Simulation summary

r2SCAN-L predicts that CoV₇ (Im3̄m, #229) has an electronic DOS in a window of about ±0.2 eV centered on the Fermi energy of 1.311 states/eV per atom. PET-OMat-S (machine-learned potential) gives CoRh₇ (Fm3̄m, #225) (remark: not the ground state) a lowest optical phonon frequency at Γ (imaginary shown as negative) of 106.2 cm-1. PET-OMAD-S (machine-learned potential) predicts that YAsTe (Pnma, #62) (+3% shear strain between [001] and [100]) (remark: doubtful: the cells may differ in a second way, such as a distortion that only some of them made, so their differences needn't come from the stated change) has a strain energy of 0.647 meV per atom and a τ of 0.745 GPa. optB88-vdW predicts that SnVSe₂Te₂ (P2/m, #10) (remark: not the ground state) has a net spin moment of 0.1 μB per atom. OFR2 predicts that Al₆NiRh₃Co₂ (Pm, #6) has a computed energy gap of 0.0 eV. AM05 predicts that AuRbCs₄O₂S (P4/mmm, #123) has a mean atomic volume of 35 Å^3/atom. PBEsol gives Hg₂STe (Pmc2₁, #26) a G_Hill of 13.60 GPa, a modulus of elasticity (Hill average) of 37.33 GPa, an isotropic Poisson ratio (VRH) of 0.372, a longitudinal sound velocity v_l (polycrystalline) of 2.928 km s⁻¹, a S-wave velocity of the polycrystalline material of 1.320 km s⁻¹ and a Debye temperature from elastic constants of 142.9 K. PBEsol predicts that Cs₂SiF₆ (Fm3̄m, #225) has a computed energy gap of 7.2 eV. Hartree-Fock gives Ga4SnSb2Te (Fmm2) (+0.8% biaxial strain in the (001) plane) a strain energy of 1.205 meV per atom and an average in-plane stress (tensile positive) of 0.787 GPa. SevenNet-l3i5 (machine-learned potential) gives Ga₂In₃As₅ (C2, #5) (remark: without LO-TO splitting) a highest optical phonon frequency at Γ of 218 cm-1. When In0.6Ga0.4As (alloy, F-43m) is measured, the highest zone-centre phonon is 255 cm⁻¹ (far-infrared reflectivity). HSE06 gives FeBa₂F₆ (I4/mmm, #139) (spins ferromagnetic) a largest on-site spin moment of 3.719 μB. As measured, FeBa2F6 (I4/mmm) has an ordered moment of 3.46 μB (for Fe, 4.2 K). HSE06 predicts that CdMg7S6Se2 (P3m1) (+2% biaxial strain in the (0001) plane) has a lattice parameter along the a axis of 4.154 angstrom, a cell parameter along the c axis of 26.18 angstrom, a mass per unit volume of 2.686 g/cm3, a mean nearest-neighbour (NN) spacing of 2.480 angstrom, a distance from cadmium to the closest atom in its first coordination shell of 2.547 angstrom and a d_max from Cd to its first coordination shell of 2.561 angstrom.